Calculations on Cs2Rb2Au2PAs (space group Pm) with DFT (PBEsol) yield a hole effective mass (harmonic mean over directions) of 1.037 m₀.
Calculations on AlW6Ti (space group P4/mmm) with OFR2 yield a mean density of states in a window of roughly ±0.2 eV centred on E_F of 0.781 states/eV per atom.
Calculations on SrNiO3 (space group P63mc) (-2.25% biaxial strain in the (11-20) plane) with DFT (PBEsol) yield a cell volume per atom of 11 Å3/atom.
With HSE06 hybrid DFT, we obtain for Sr3Sb2O8 (space group R-3m) a cell volume per atom of 16 Å3/atom.
Calculations on C6H10Cl4N4Pt (space group P-1) (at 2 GPa) with HISS yield a calculated minimum direct band gap of 4.877 eV.
Calculations on chalcopyrite cadmium tin diphosphide (space group I-42d) (-1% biaxial strain in the (100) plane) with DFT (PBEsol) yield an average electron effective mass of 0.04 m₀. In experiments on unstrained CdSnP2 (chalcopyrite, I-42d), the electron mass is 0.036 m_e (300 K).
Calculations on AgPd3 (space group Cmmm) with EAM (force field) yield a bulk modulus of 172 GPa.
With DFT-LDA, we obtain for Al2MgSe2Te2 (space group C2) (remark: doubtful: it includes the strain energy of another functional's geometry) a formation energy per atom of -0.7 eV atom⁻¹.
Calculations on MnB4 (manganese tetraboride) (space group Immm) (+1% biaxial strain in the (001) plane) with OFR2 yield a net magnetic moment μ of 0.1 μB/atom.
Calculations on Ir2Mo3Nb4 (space group P-3m1) with PET-OMat-S (machine-learned potential) yield a formation energy per atom of -0.2 eV atom⁻¹.
With DFT-LDA, we obtain for SrO2 (space group I4/mmm) (-1% uniaxial strain along [100]) a cell volume per atom of 13 Å3/atom. When unstrained SrO2 (I4/mmm) is measured, the volume is 13.76 Å³/atom (diffraction).
With vdW-DF3-opt2, we obtain for In5Ag3 (space group Pmmm) (remark: doubtful: it includes the strain energy of another functional's geometry) a formation energy per atom of 0.0 eV atom⁻¹.
With r²SCAN+D3(BJ), we obtain for α-diarsenic tritelluride (+2% uniaxial strain along [001]) a calculated electronic band gap of 0.6 eV. Experiment gives unstrained As2Te3 (monoclinic, C2/m) a band gap of 1.0 eV (0 K).
Calculations on AlIr6Mg5 (space group Immm) with DFT (PBEsol) (remark: without LO-TO splitting) yield a highest optical phonon frequency at Γ of 356 cm^-1.
Calculations on ZnGeO3 (zinc metagermanate) (space group R32) (on the lattice of NiGeO3) with r2SCAN meta-GGA yield a modulus of rigidity (Hill average) of 86.94 GPa, a Young's modulus (Voigt–Reuss–Hill average) of 232.8 GPa, a C11 of 379.0 GPa, a C12 of 219.1 GPa and a C13 of 146.7 GPa.
With r2SCAN meta-GGA, we obtain for Co2TaMg (space group Fm-3m) (on the lattice of MgZrCo2) an average nearest-neighbour interatomic distance of 2.651 angstrom and an average of the 8 shortest interatomic distances from the Ta site of 2.651 angstrom.
With r2SCAN meta-GGA, we obtain for NiPdPb2O8 (space group Imm2) a density ρ of 8.269 g/cm³, an average nearest-neighbour interatomic distance of 1.950 angstrom, a unit cell dimension a of 6.618 angstrom, a lattice constant b of 6.655 angstrom, a lattice parameter c of 6.452 angstrom and an average of the 6 shortest interatomic distances from the Pb site of 2.138 angstrom.
With MACE-MPA-0 (machine-learned potential), we obtain for Zn2Mg2SSe2Te (space group Amm2) a softest optical mode frequency at q = 0 (negative if unstable) of 43.47 cm^-1.
With HLE17, we obtain for C2Cl6Zn (space group P2_1/c) (at 2 GPa) an average electron effective mass of 1.51 m₀.
Calculations on C14H8O2 (space group P2_1/c) (at 1.5 GPa) with r²SCAN0 yield a calculated minimum direct band gap of 4.236 eV.
Calculations on Cu2Gd (space group Imma) (+3% biaxial strain in the (001) plane, other dimensions held) with HSE06 hybrid DFT yield a mean density of states in a window of roughly ±0.2 eV centred on E_F of 0.552 states/eV per atom, a near-E_F spin polarization of 9.61 % and a maximum site-projected spin moment of 7.196 μB.
Calculations on TiTaNiSi5 (space group P4/mmm) with SevenNet-0 (machine-learned potential) (remark: without LO-TO splitting) yield a highest optical phonon frequency at Γ of 315 cm^-1.
With optPBE-vdW, we obtain for AgMg2SrSi (space group I4mm) a mean density of states in a window of roughly ±0.2 eV centred on E_F of 0.414 states/eV per atom.
Calculations on PbZrSn2O6 (space group P4mm) with DFT (PBEsol) yield a cell volume per atom of 14 Å3/atom.
With r2SCAN meta-GGA, we obtain for ScAg5As (space group P4/mmm) (on the lattice of ScPd5As) a calculated electronic band gap of 0.0 eV.
Calculations on Pb3SnSTe3 (space group P3m1) with HSE06 hybrid DFT yield a calculated minimum direct band gap of 1.012 eV.
Calculations on Hg2Zn2Se3Te (space group C2) with HSE06 hybrid DFT yield a calculated electronic band gap of 0.9 eV.
With SevenNet-0 (machine-learned potential), we obtain for TiFeCoSi (space group F-43m) a cell volume per atom of 12 Å3/atom.
With AM05, we obtain for Ag (space group Fm-3m) a calculated electronic band gap of 0.0 eV. In the lab, it shows a band gap of 0 eV (a metal, no gap).
With r2SCAN meta-GGA, we obtain for an atomically thin sheet of B2NSb a conduction band minimum below the vacuum level of 4.3 eV.
Calculations on IrGe2 (space group C2/m) with MACE-MPA-0 (machine-learned potential) yield a softest optical mode frequency at q = 0 (negative if unstable) of 67.27 cm^-1.
With PET-OMAD-S (machine-learned potential), we obtain for CuMgBa (space group P4/nmm) (+2% biaxial strain in the (001) plane, other dimensions held) an energy relative to the unstrained structure of 4.373 meV atom⁻¹ and an average in-plane stress (σ_xx + σ_yy)/2 (tensile > 0) of 1.164 GPa.